Crystal & Space group & Case & Method & Volume per atom [A^3/atom] & measured \\
\hline
CuAgSrSi2 & F222, no. 22 & - & PET-OMAD-S (machine-learned potential) & 18.2 & - \\
HfSe2 & R-3m & at 1 GPa & rev-vdW-DF2 & 24.8 & - \\
CaBaSbH & P-6m2, no. 187 & - & r2SCAN meta-GGA & 28.6 & - \\
Ga4NP2As & R3m, no. 160 & - & HSE06 hybrid DFT & 18.6 & - \\
GaFe3N & Pm-3m, no. 221 & - & r2SCAN meta-GGA & 10.1 & - \\
KCs2BP2 & I4/mmm & - & r²SCANh & 39.3 & - \\
Sc2BiLaO6 & R3, no. 146 & - & SevenNet-l3i5 (machine-learned potential) & 13.9 & - \\
InBi3Se6 & R3m, no. 160 & - & HSE06+D3(BJ) & 26.5 & - \\
Ba2Y2Zn3Ag5 & P1 & - & PET-OMat-S (machine-learned potential) & 25.4 & - \\
InPd2Sr & P6_3/mmc, no. 194 & [11-20] axis strained uniaxially by -0.5% & r2SCAN meta-GGA & 23.7 & - \\
HgAg2SiTeSe3 & Pmn2_1, no. 31 & - & MACE-MPA-0 (machine-learned potential) & 28.3 & - \\
Al3GaN4 & P-43m, no. 215 & P = 5 GPa & r2SCAN meta-GGA & 10.4 & - \\
CoSbS4 & C2/m, no. 12 & - & r²SCAN+rVV10 & 19.7 & - \\
gallium antimonide (GaSb) & P4_2/mnm, no. 136 & - & GGA-PBEsol & 30.1 & - \\
rock-salt BaO & Fm-3m & +0.5% biaxial strain in the (001) plane & rigid-ion Morse (force field) & 21.0 & - \\
LuNbAl4 & F-43m & - & rev-vdW-DF2 & 17.3 & - \\
ZnN2F2 & C2/m, no. 12 & P = 0.5 GPa & PBEsol+D3 & 12.9 & - \\
Mg2Ba2SeS3 & Pmm2, no. 25 & [001] axis strained uniaxially by +1% & PET-OMat-S+D3(BJ) (machine-learned potential) & 25.9 & - \\
VRu2Si & P4/mmm & - & GGA-PBEsol & 12.6 & - \\
Cu6PtIr & P4/mmm, no. 123 & - & GGA-PBEsol & 12.2 & - \\
TiIr & Cmmm & - & optB88-vdW & 15.1 & TiIr (P4/mmm): volume = 15.21 Å³/atom (diffraction) \\
NbTa2TiC2 & Pm, no. 6 & - & r²SCAN+rVV10 & 13.6 & - \\
Zn2HgCdTe3Se & Cm, no. 8 & - & MACE-MPA-0+D3(BJ) (machine-learned potential) & 30.2 & - \\
ZrAuZn4 & P6/mmm & - & SevenNet-0 (machine-learned potential) & 16.5 & - \\
NbAl & Pnma & - & r2SCAN meta-GGA & 16.7 & - \\
SnIn2SrO6 & R3, no. 146 & - & SevenNet-l3i5 (machine-learned potential) & 14.2 & - \\
PbGe2Si2 & R3m & - & r²SCAN+rVV10 & 24.6 & - \\
AlCu5 & Cmmm, no. 65 & - & GGA-PBEsol & 11.8 & - \\
Cu4RhNb & F-43m, no. 216 & P = 9 GPa & r²SCAN+rVV10 & 12.1 & - \\
TaNa7O6 & R3, no. 146 & - & optB88-vdW & 13.3 & - \\
CdZnLa2 & Pmm2, no. 25 & - & SOGGA & 25.5 & - \\
MgAg2SnSe4 & P-42m & +1.5% uniaxial strain along [001] & PET-MAD-S 1.6 (machine-learned potential) & 27.4 & - \\